Computed values

PET-OMAD-S (machine-learned potential) run on AuYS2 in P3m1, (11-20) surface, 8.8 Å film (remark: doubtful: the cells may differ in a second way, such as a distortion that only some of them made, so their differences needn't come from the stated change) finished: surface energy per unit area = 0.24 J/m²
r²SCAN run on GeSiZr₂(010) in No. 31, 7.0 Å film finished: calculated E_gap = 0.00 eV
LDA run on PtS₂ in No. 164, two-dimensional crystal, 2 layers finished: electron affinity (EA) = 4.95 eV
EAM (force field) run on Fe2Co3Ag3 in P4mm finished: single-crystal elastic constant C44 = 80.75 GPa
GGA-PBEsol run on AsInPd₅ in No. 123, neutral In vacancy, 28-atom cell finished: density of states within about 0.4 eV of the Fermi energy = 0.323 states/eV per atom
r²SCAN run on AlAs₅In₅P in No. 6 finished: mass density = 5.164 g/cm³, mean nearest-neighbour (NN) spacing = 2.566 Å, lattice parameter a = 7.346 Å, unit-cell parameter b = 4.237 Å, c lattice constant = 10.40 Å, cell angle beta (conventional cell) = 90.06 degrees
SevenNet-0 (machine-learned potential) run on Ga3Al2AsSb4 in Imm2 finished: incompressibility = 47 GPa
optB88-vdW run on SeTeZr in No. 156, two-dimensional crystal, 4 layers finished: density of states within about 0.2 eV of the Fermi energy = 0.242 states/eV per atom
r²SCAN+rVV10 run on SbTh, (001)-cut slab, about 13 Å thick, with Sn for the outermost Sb finished: work function Φ = 3.92 eV
GGA-PBEsol run on PtSeTe(112̄0) in No. 156, 11.8 Å film finished: mean nearest-neighbour (NN) spacing = 2.515 Å, z_max − z_min of the slab's atomic positions = 9.832 Å, shortest interatomic distance d_min = 2.413 Å
GGA-PBE run on zinc-blende SeZn in No. 216 finished: lattice parameter a = 5.730 Å, mass density = 5.096 g/cm³, mean nearest-neighbour (NN) spacing = 2.481 Å, average distance from Se to its 4 nearest neighbors = 2.481 Å; vs measured: a = 5.67 Å (cubic), density 5.264 g/cm³ (cubic, single crystal, 300 K)
PBE0@PBE run on O₂Si, (0001)-cut slab, about 7 Å thick, with S for the outermost O finished: VBM depth below vacuum = 8.36 eV
r²SCAN+rVV10 run on BP in No. 194, two-dimensional crystal, 3 layers finished: VBM depth below vacuum = 5.32 eV
GGA-PBEsol run on HfZr2CN2 in P3m1 finished: density of states within about 0.4 eV of the Fermi energy = 0.291 states/eV per atom
MS2 run on osbornite (NTi) (remark: doubtful: it includes the strain energy of another functional's geometry) finished: E_form = -1.82 eV/atom; vs measured: formation enthalpy -336 kJ/mol, or -1.74 eV/atom (NaCl type, 298 K)
LDA run on LaAuSb2 in P4/nmm, (100) surface, 8.8 Å film (remark: doubtful) finished: density of states within about 0.2 eV of the Fermi energy = 0.416 states/eV per atom
PBE+D3(BJ) run on Td-Te₂W finished: lattice parameter a = 3.483 Å, unit-cell parameter b = 6.264 Å, c lattice constant = 13.48 Å, mass density = 9.914 g/cm³, mean nearest-neighbour (NN) spacing = 2.740 Å, mean spacing of neighbouring layers = 6.741 Å; vs measured: a = 3.496, b = 6.282, c = 14.073 Å (orthorhombic Td, earlier experimental lattice parameter, on the paper's own axes), density 9.43 g/cm³ (orthorhombic, 298 K)
GGA-PBE run on Al₂NiPt in No. 31 finished: lattice parameter a = 4.143 Å, unit-cell parameter b = 5.212 Å, c lattice constant = 5.204 Å, mass density = 9.097 g/cm³, mean nearest-neighbour (NN) spacing = 2.510 Å, shortest interatomic distance d_min = 2.478 Å
WC run on Ag₄CuPdSn₂ in No. 6, Zn at the Pd position, 1 in 4 (remark: doubtful: it includes the strain energy of another functional's geometry) finished: substitutional energy = 0.72 eV
PET-OMat-S (machine-learned potential) run on β-Sn3N4 in P63/m, neutral N vacancy (site 2 of 2), 28-atom cell, N-rich finished: formation energy = 0.80 eV
PET-OMat-S (machine-learned potential) run on VNiSi in F-43m, (110) surface, 7.8 Å film finished: surface energy per unit area = 2.04 J/m²
GGA-PBEsol run on InNa₃(100) in No. 139, 9.7 Å film (remark: doubtful) finished: density of states within about 0.2 eV of the Fermi energy = 0.570 states/eV per atom
PBE+SOC run on HfTiGe2Si2 in F222, Sn substituting for Si, 25% Sn finished: density of states within about 0.4 eV of the Fermi energy = 0.360 states/eV per atom
GGA-PBEsol run on MgO₂Zn in No. 156, Cu at the Zn position, 1 in 9 finished: lattice parameter a = 3.267 Å, c lattice constant = 5.121 Å, doped-site bond distance d_avg, averaged over the 4 nearest neighbours = 1.988 Å, volume change per atom = -0.142 %